| formula | space group | system | functional | remark | theoretical smallest direct gap [eV] | lab value |
|---|---|---|---|---|---|---|
| marcasite-type FeSe2 | Pnnm | +3% uniaxial strain along [001] | GW (G0W0 from PBE) | doubtful | 0.638 | - |
| rock-salt NaI | - | (001)-plane biaxial strain: +1.2% | HSE06@PBE | - | 4.587 | unstrained NaI (rock salt, Fm-3m): band gap 5.9 eV (mostly low-temperature values) |
| HfSe2 | - | nanosheet | PBEsol | - | 1.390 | - |
| Sc3Al2N5 | I4/mmm | - | vdW-DF2 | - | 0.526 | - |
| ZrTiCo2Sb2 | P-4m2 | - | HSE03 | - | 1.298 | - |
| SiGeO4 | Cmmm | - | HSE06 | - | 4.954 | - |
| Zn4MgO5 | #160 | - | LDA | - | 0.913 | Zn0.8Mg0.2O (alloy, Fm-3m): smallest direct gap 4.73 eV (film, abstract says band gap) |
| InBAl2As4 | #6 | - | PBE0@PBE | - | 1.848 | - |
| AlSiGeTaO8 | #119 | (001)-plane biaxial strain: -0.5% | GLLB-SC | - | 6.657 | - |
| Sc2GaN3 | P3m1 | on the lattice of In2GaN3 | HSEsol | - | 3.111 | - |
| β-GaN | - | - | PBE | - | 1.544 | band gap 3.23 eV (β, 300 K, direct) |
| SnHfCl8 | #3 | -3% axial strain in the [100] direction | PBE | - | 2.322 | - |
| CuAg3I4 | #215 | (110)-plane biaxial strain: +0.8% | HSE03 | - | 2.201 | - |
| Sn2BiTaO6 | Pmm2 | on the lattice of Pb2BiTaO6 | HSE06 | - | 2.667 | - |
| Mg2STe | #156 | - | PBEsol | - | 1.427 | - |
| SnGe3Si2N8 | #6 | (001)-plane biaxial strain: +1% | HSE06@PBE | - | 3.558 | - |
| hexagonal CdS | - | ε = -2.4% along [11-20], all other strain components zero | PBE0 | - | 2.723 | unstrained CdS (wurtzite, P63mc): band gap 2.5 eV |
| SnBa3S5 | #140 | (001)-plane biaxial strain: +2% | HSE06@PBE | - | 2.719 | - |
| Sn4S2TeSe | #6 | - | HSE06@PBE | - | 1.053 | - |
| AlTlCl4 | #140 | - | r2SCAN | - | 4.142 | - |
| Al3GaN4 | #25 | - | HSE06 | - | 3.940 | Al3GaN4 (alloy, P63mc): band gap 5.2 eV (film, doped, 295 K, photoluminescence) |
| LiBiSn2O6 | R3 | - | HSE06@PBE | - | 4.263 | - |
| Li2BiSbF12 | P-1 | - | PBEsol | - | 2.458 | - |
| PbGeO2 | P4/nmm | - | HSE06@PBE | - | 2.402 | - |
| Pb3SSe2 | #71 | (001)-plane biaxial strain: -1.2% | PBE | - | 0.368 | - |
| ZrSiO4 | #113 | same cell size and shape as GeSiO4 | PBE | - | 3.007 | - |
| Al2ScN3 | #36 | - | PBE | - | 2.968 | - |
| h-BN | #194 | P = 3 GPa | rSCAN | - | 3.846 | BN (hexagonal (h-BN), P63/mmc): smallest direct gap 6.4 eV (film, 300 K, photocurrent spectroscopy) |
| NbTaAlYO8 | #3 | - | WC | - | 3.495 | - |
| Sn3ZrS8 | #166 | (0001)-plane biaxial strain: +3% | PBE | - | 0.493 | - |
| Ge3Si5 | #160 | - | LDA | - | 0.796 | - |
| K2IBr | #123 | - | r2SCAN+D4 | - | 4.171 | - |